Sc2MnPt9 in I4/mmm, #139 by PET-OMat-S (machine-learned potential) (remark: not the ground state) => ΔHf -0.80 eV atom⁻¹
Ca5Pt4 in C2/m, #12, +0.75% biaxial strain in the (001) plane by r2SCAN => cell length a 10.68 Å, b 4.349 Å, unit cell dimension c 10.14 Å, density 7.493 g/cm3, ⟨dNN⟩ 2.831 Å, minimum distance from Ca to its nearest neighbors 2.844 Å
Pt6In2SnSb in P-6m2, #187 by r2SCAN => V/N 19.1 Å³ per atom
ordered Mg0.25Hg0.25Zn0.5Te in R3m, #160 by MACE-MPA-0+D3(BJ) (machine-learned potential) => elastic constant C44 12.42 GPa, Poisson's ratio from the Hill-averaged bulk and shear moduli 0.352, longitudinal wave velocity of the polycrystalline aggregate 3.392 km/s, polycrystalline shear wave velocity 1.621 km/s, Debye temperature from elastic constants 172.2 K
ScKS2O8 in C2/m, #12, on the lattice of ScAgS2O8 by HSE06 => calculated Eg 6.26 eV
Co2InAg3Cu4 in Amm2, #38 by r2SCAN+rVV10 => magnetization M 0.36 μ_B/atom
LiNbSe3 in R-3, #148 by r2SCAN => electron effective mass m* 0.87 m_e
In4AlNSb4 in R3m, #160 by PET-OMat-S (machine-learned potential) (remark: without LO-TO splitting) => maximum zone-center phonon frequency (no LO-TO splitting) 476 cm-1
Co2Pt2PdNi in P4mm by PBEsol => V/N 12.8 Å³ per atom
ordered Mg0.4Cd0.6Se0.2S0.2Te0.6 in C222_1, #20 by TASK => electron effective mass m* 0.25 m_e
Mn8N in Fm-3m, #225 by HSE06 (remark: doubtful) => average DOS within approximately ±0.2 eV of the Fermi level 0.218 states/eV per atom, spin polarisation of the electronic states near the Fermi level -71.63 %, largest on-site spin moment 4.110 μ_B
HgZn4S3Se2 in Imm2 by PET-OMat-S (machine-learned potential) (remark: without LO-TO splitting) => maximum zone-center phonon frequency (no LO-TO splitting) 294 cm-1
PtNi6AgAl8 in Cmmm, #65 by PBEsol => ΔHf -0.64 eV atom⁻¹
Zr5Ge3 in P6_3/mcm, #193 by MS1 => average DOS within approximately ±0.4 eV of the Fermi level 0.497 states/eV per atom
rutile-type TaO2 by rev-vdW-DF2 => V/N 11.7 Å³ per atom; vs experimental value: TaO2 (I41/a): volume 11.31 Å³/atom (diffraction)
Sc5Co in C2/m, #12, -1% biaxial strain in the (001) plane by PBEsol => V/N 20.4 Å³ per atom
HgCd3Se2Te2 in P3m1 by r2SCAN => ΔHf -0.54 eV atom⁻¹
Ir3Co in I4/mmm, +1% uniaxial strain along [001] by PBEsol+DMFT => calculated Eg 0.00 eV
ordered Mo0.25W0.75S1.75Te0.25 in P3m1, #156 by SCAN+rVV10 => calculated Eg 0.43 eV
Rb2AgYF6 in Fm-3m, on the lattice of Rb2KYF6 by r2SCAN => median photon energy of the optical transitions 13.80 eV
ordered Ba0.5Sr0.5O in P4/mmm, #123 by r2SCAN+rVV10 => V/N 19.1 Å³ per atom
Hf2TaS5Te in P3m1, #156, +1.6% biaxial strain in the (0001) plane by rVV10 => average DOS within approximately ±0.2 eV of the Fermi level 0.416 states/eV per atom, average of the two in-plane principal stresses (tension taken as positive) 2.189 GPa
Cs2BaF4 in I4/mmm, #139 by SevenNet-l3i5 (machine-learned potential) => lowest optical-branch frequency at the BZ center (negative for an imaginary mode) -44.32 cm-1
CrPt6Sb in P4/mmm, #123 by r2SCAN => V/N 15.8 Å³ per atom
Ca2Pd2InSn3 in Cm, #8 by r2SCAN => ΔHf -0.70 eV atom⁻¹
PCl5 in P21/c by rVV10 => electron effective mass m* 0.92 m_e
ZrMnIrSn in F-43m, #216, on the lattice of TiMnIrSn by optB88-vdW+SOC => magnetization M 0.00 μ_B/atom
Lu3Cu3SeS5 in P31m, #157 by HSE06 => electron effective mass m* 0.76 m_e
C10H4Br2N4S4 in P2_1/c, #14 by r2SCAN+D4 => V/N 15.1 Å³ per atom; vs experimental value: volume 15.41 Å³/atom (296 K, diffraction)
CsYbSe2 in P63/mmc by PBE0 (remark: 4f levels left out) => calculated smallest valence-to-conduction band gap at the same k-point 4.086 eV
Co2NiAgAl4 in Pmm2, #25, on the lattice of Co2NiCuAl4 by optB88-vdW => average DOS within approximately ±0.2 eV of the Fermi level 0.427 states/eV per atom
La2Ni2O5 in C2/c, #15 by PBEsol => magnetization M 0.14 μ_B/atom